Simulation summary

Within PET-OMat-S (machine-learned potential), CaHfNi2C2 [P-4m2] is found to have an elastic constant C44 of 23.00 GPa.
Experiment gives YAlO3 (P63/mmc) a volume of 12.34 Å³/atom (diffraction). Within AM05, tetragonal YAlO3 [No. 140] is found to have a volume of 10.1 Å³ per atom.
tetragonal Ga2Al2PAs3 [No. 115] was studied in PBE, where its volume equals 23.1 Å³ per atom.
Bi6Se2Te7 [C2/m] was studied in HSE06, where its calculated smallest direct gap equals 0.889 eV.
Within PBE, a free-standing 2D crystal of NiTe (+1.2% biaxial strain in its plane) is found to have a density of states within about 0.2 eV of the Fermi level of 0.926 states/eV per atom and a mean in-plane stress, positive in tension of 0.565 N/m.
Within PBE, tetragonal CoAg3Cu2 [No. 99] is found to have a formation energy of 0.16 eV per atom.
NiPt3GeSi3 [Pm] (-3.6% biaxial strain in the (010) plane) was studied in PBE, where its lattice constant a equals 5.348 Å, its lattice constant b equals 3.743 Å, its lattice constant c equals 5.789 Å, its density equals 11.48 g/cm³, its mean distance to the nearest neighbour equals 2.400 Å and its shortest distance from Ni to its first shell of neighbours equals 2.364 Å.
cubic Tl6NbAsSe8 [No. 215] (-1% biaxial strain in the (001) plane) was studied in PBE, where its volume equals 31.9 Å³ per atom.
Within r2SCAN, a free-standing 2D crystal of ordered W0.5Mo0.5Te2 (+0.5% biaxial strain in its plane) is found to have a calculated smallest direct gap of 1.208 eV.
tetragonal ordered Sn0.2Si0.8C [No. 119] was studied in PBEsol, where its formation energy equals 0.00 eV per atom.
rhombohedral Pb2HfZrO6 [No. 160] (+2.4% biaxial strain in the (11-20) plane, other dimensions held) was studied in PBE, where its mean distance to the nearest neighbour equals 2.131 Å, its shortest distance from Zr to its first shell of neighbours equals 2.058 Å and its longest distance from Zr to its first shell of neighbours equals 2.292 Å.
tetragonal Mg3SSe2 [No. 119] was studied in r2SCAN, where its bulk modulus equals 54 GPa.
Experimentally, Li2O (Fm-3m) has a volume of 8.22 Å³/atom (diffraction). Within PBE, Li2O [Fm-3m] is found to have a volume of 8.5 Å³ per atom.
When Sb2Te3 (rhombohedral, R-3m) is measured, the formation enthalpy is -56.5 kJ/mol, or -0.117 eV/atom (298 K). Within TPSS, Sb2Te3 [Pnma] (remark: doubtful: it includes the strain energy of another functional's geometry) is found to have a formation energy of -0.09 eV per atom.
Within LDA, CuSbF2Cl2 [P4mm] is found to have a density of states within about 0.2 eV of the Fermi level of 0.116 states/eV per atom.
Within PET-OMat-S (machine-learned potential), orthorhombic Ti4CN3 [No. 65] (-0.8% biaxial strain in the (010) plane) is found to have an energy relative to the unstrained cell of 2.331 meV/atom and a mean in-plane stress, positive in tension of -4.909 GPa.
trigonal Sn3S2Se4 [No. 156] (+0.75% uniaxial strain along [1-100]) was studied in r2SCAN+D3(BJ), where its calculated smallest direct gap equals 1.306 eV.
Within RPBE, monoclinic Cu2InAlO4 [No. 12] (-0.5% biaxial strain in the (001) plane) is found to have a volume of 12.6 Å³ per atom.
trigonal InGaAlN3 [No. 156] was studied in PET-MAD-S 1.6+D3(BJ) (machine-learned potential) (remark: without LO-TO splitting), where its highest zone-center phonon frequency equals 774 cm⁻¹.
CoPt3Si4 [Pm] (+1.5% biaxial strain in the (001) plane) was studied in r2SCAN, where its lattice constant a equals 5.484 Å, its lattice constant b equals 3.583 Å, its lattice constant c equals 5.850 Å, its density equals 10.93 g/cm³, its mean distance to the nearest neighbour equals 2.358 Å and its shortest distance from Co to its first shell of neighbours equals 2.318 Å.
Within MACE-MPA-0 (machine-learned potential), cubic AlSbO3 [No. 221] is found to have a shear modulus (Hill average) of 91.66 GPa, a Young's modulus (Hill average) of 236.6 GPa, an elastic constant C11 of 284.6 GPa, an elastic constant C12 of 140.1 GPa, an elastic constant C44 of 107.5 GPa and a Poisson's ratio (Hill average) of 0.291.
orthorhombic Ba3Ti2SnO9 [No. 65] (at 10 GPa) was studied in r2SCAN, where its mean electron effective mass equals 1.89 electron masses.
monoclinic VSnS4 [No. 12] (+2.4% uniaxial strain along [001], other dimensions held) was studied in LDA, where its density of states within about 0.2 eV of the Fermi level equals 0.581 states/eV per atom, its largest spin moment on one atom equals 0.000 μB, its spin polarisation near the Fermi level equals 24.78 %, its energy relative to the unstrained cell equals 5.189 meV/atom and its uniaxial stress, positive in tension equals 3.599 GPa.
YScAlN3 [I4mm] was studied in revPBE, where its volume equals 12.2 Å³ per atom.